Compound	Symmetry	System	Method	Remark	Static dielectric constant κ	experiment
scheelite-type BaMoO4	I41/a	+0.75% biaxial strain in the (001) plane	r2SCAN meta-GGA	-	9.5	unstrained BaMoO4 (I41/a): static permittivity = 8.6 (polycrystal, microwave dielectric measurement)
SrSb2SnO6	R3, #146	+4.5% uniaxial strain along [0001]	DFT (PBEsol)	-	8.4	-
Na2HPS4	P1, #1	-	r2SCAN meta-GGA	-	6.5	-
Na2LiTlI4	Cmmm, #65	-	r2SCAN meta-GGA	-	13.8	-
Li3GaI4	I4/mmm	-	DFT (PBEsol)	-	26.3	-
BaTa2O6	C2/m, #12	-	DFT (PBEsol)	-	14.2	BaTa2O6 (phase not stated): static permittivity = 22 (film, sputtered)
Ba2ZrTiN4	P4mm	-	DFT (PBEsol)	doubtful	36.6	-
Y2SSe2	Immm, #71	-	DFT (PBEsol)	-	17.0	-
PbTi2SnO6	Amm2, #38	+2.4% biaxial strain in the (001) plane	DFT (PBEsol)	doubtful	70.7	-
Ba6S5Te	C2/m	+2.25% shear strain between [001] and [010]	r2SCAN meta-GGA	-	14.1	-
Be4ZnS5	R3m, #160	-	DFT (PBEsol)	-	7.7	-
KSr2O6I	R-3, #148	-	DFT (PBEsol)	-	10.3	-
RbKLi2Se2	P4mm, #99	-1.5% biaxial strain in the (110) plane	DFT-LDA	-	7.9	-
Na2HgS2	I4/mmm, #139	on the lattice of Na2HgSe2	N12	-	9.9	-
Li5NBr2	Immm	at 8 GPa	r2SCAN meta-GGA	-	6.3	-
Sc2MgS4	R3m	-	r2SCAN meta-GGA	-	17.6	-
LiTaN2	I-42d, #122	-	r2SCAN meta-GGA	-	10.7	-
InGaY2N4	R3m, #160	+2.4% uniaxial strain along [11-20]	DFT (PBEsol)	doubtful	14.3	-
K2Tl2Se3S	Fmm2, #42	-	r2SCAN meta-GGA	-	11.6	-
Rb2CaSnO4	P2/m	-	r2SCAN+D3(BJ)	-	11.5	-
Ga3AlP2As2	Pmm2, #25	at 1.5 GPa	r2SCAN+D3(BJ)	-	11.3	-
ordered ZnS0.6Te0.4	C2, #5	-	DFT (PBEsol)	-	10.5	-
AuAlSe2	R-3m	-	r2SCAN meta-GGA	-	10.5	-
KHF	C2/m, #12	-	r2SCAN meta-GGA	-	4.1	-